Crystal  Space group  Case  Method  Calculated band gap [eV]  experiment
SnIn2GeO7  Cm  -  r2SCAN+rVV10  2.33  -
PdRh2Ru  P4/mmm  -  LDA (VWN)  0.00  -
(010) In5P2As2Sb surface  Cm  film 8.6 angstroms in thickness  PBEsol+D3  1.12  -
(11-20) ScRbGeBr6 surface  P312  film 14.0 angstroms in thickness  HSE  3.85  -
Fe2Pt  -  (001) film, about 11 Å thick, with Cu for the outermost Fe  HSE  0.00  -
ZnSe  P4_2/mnm  -  rev-vdW-DF2  1.30  ZnSe (F-43m): band gap = 2.58 eV (298 K)
Zn2Au4YMg  -  (11-20) slab, ~9 Å thick  HISS  0.00  -
Mn2AlCoC4  C2  -  r²SCAN  0.00  -
(001) CoTi surface  Cmcm  film 4.0 angstroms in thickness  r2SCAN+rVV10  0.00  bulk CoTi (Pm-3m): band gap = 0 eV (a metal, no gap)
Zn4RhIrSi2  -  (11-20) slab, t ≈ 8 Å, outermost Ir atoms replaced with Pt  HSE  0.00  -
TaMg2N3  -  (100) slab, t_film ≈ 10 Å, surface ∥ parent {11-20}_hex, Ca replacing the outermost Mg  DFT-LDA  1.91  -
(100) Al5Ni3Ru2 surface  Cmmm  film 6.1 angstroms in thickness  HSE  0.00  -
Pb4SnS5  C2/m  (010) surface, 4.1 Å film  HSE  2.28  bulk Pb0.8Sn0.2S (alloy, Pnma): band gap = 1.22 eV (295 K, diffuse reflectance)
(010) HgCd4S3Te2 surface  Cm  film 4.3 angstroms in thickness  HISS  3.09  -
Ba4SbTe2Cl  I4/mmm  (100) surface, 13.7 Å film  r²SCAN  0.99  -
Al4Ni2TaTi  Pmm2  -  optB86b-vdW  0.00  -
(100) ordered GaAs0.4Sb0.6 surface  I-4m2  film 8.4 angstroms in thickness  HSEsol  1.09  -
(100) Cu4Ni4Pd surface  I4/mmm  film 7.6 angstroms in thickness  PBEsol+DMFT  0.00  -
InGa2Al2P5  I-4m2  -  DFT-LDA  1.22  -
Pb2TeSe  Pmmm  -  HISS  0.81  PbSe0.5Te0.5 (alloy, Fm-3m): band gap = 0.3 eV (300 K, optical gap)
(10-10) AlMn2O6 surface  P-31m  film 12.2 angstroms in thickness  r²SCAN  0.00  -
(110) Fe5Ta4Sc surface  P4/mmm  film 6.4 angstroms in thickness  HISS  0.00  -
(100) VO surface  P4/nmm  film 7.0 angstroms in thickness  HISS  0.00  -
(100) Al2IrTi surface  I-4m2  film 11.7 angstroms in thickness  r²SCAN  0.00  -